Simulation summary

Janus SnSSe [P3m1], nanosheet, 3L | DFT-LDA | me*: 0.35 mₑ
Fe3Co (010) [Cmmm], 8.1 Å thin film | DFT-LDA | E_vac − EF: 5.15 eV
GaAl4P4As [R3m] | DFT (PBEsol) | harmonic mean of the directional hole effective masses: 0.322 mₑ | Hill-averaged shear modulus GH: 45.56 GPa | aggregate Young's modulus Y (VRH): 115.6 GPa | elastic stiffness c11: 152.8 GPa | elastic stiffness c12: 53.05 GPa
Ta2TiC3 [C2/m], O substituting for C (next to 6 Ta), under -0.75% of biaxial strain in the (11-20) plane ({110} on the underlying cubic axes), 1 in 12 | DFT (PBE) | unit-cell edge length a: 5.399 Å | lattice constant b: 3.163 Å | c: 7.603 Å | average distance from the dopant site to its 6 nearest neighbors: 2.326 Å | atomic volume change ΔΩ/Ω0: 0.293 %
InTe [Fm-3m] | PBE+D3(BJ) | DOS within ~0.4 eV of EF: 0.424 states/eV per atom
Ca4Hf3ZrTe12 [P-1] | DFT (r2SCAN) (remark: doubtful: it includes the strain energy of another functional's geometry) | ΔHf: -1.27 eV per atom
WMoTeS3, nanosheet | optB88-vdW (remark: doubtful) | EA: 4.86 eV
CuO [P42/mmc], (101) surface, 10.1 Å film | PET-OMAD-S (machine-learned potential) | surface energy per unit area: 0.71 J m⁻²
NbWSe4 [Cm] | PBE+D3(BJ) | ΔHf: -0.70 eV per atom
Be4Te3Se [P-43m], As-on-Te substitution (As_Te), 1-in-12 replacement | DFT (r2SCAN) | unit-cell edge length a: 5.507 Å | average distance from the dopant site to its 4 nearest neighbors: 2.229 Å | atomic volume change ΔΩ/Ω0: -1.917 %
argutite (GeO2), Ag-on-Ge substitution (Ag_Ge), 1-in-8 replacement | DFT (PBE) | unit-cell edge length a: 4.561 Å | c: 2.927 Å | average distance from the dopant site to its 6 nearest neighbors: 2.043 Å | atomic volume change ΔΩ/Ω0: 4.054 %
Tl3AsSe3 [R3m] | DFT (PBEsol) | atomic volume: 27.6 Å³ per atom; vs expt.: volume 28.50 Å³/atom (diffraction)